DFT results

With PET-MAD-S 1.6 (machine-learned potential), we obtain for AgCuNiSn (space group #216) a volume of 14.9 Å³/atom. With DFT-PBEsol, we obtain for rock-salt nickel oxide (remark: not the ground state) a volume of 8.7 Å³/atom. Experimentally, it has a volume of 9.08 Å³/atom (diffraction). With DFT-PBE, we obtain for ordered K2NaAlAs0.5P1.5 (space group #8) a volume of 26.3 Å³/atom. Calculations on Mg2Cu3Si (space group #194) with DFT-PBEsol yield a volume of 14.0 Å³/atom. With DFT-r2SCAN, we obtain for Mg2CdZn3O6 (space group #146) a volume of 12.4 Å³/atom. Calculations on InGa2Al2As5 (space group R3m) with DFT-PBEsol yield a volume of 24.0 Å³/atom. Calculations on SnSiGe2 (space group P-4m2) with PW91 yield a volume of 25.6 Å³/atom. Calculations on SnHfGeSiO8 (space group #6) with DFT-PBEsol yield a volume of 10.4 Å³/atom.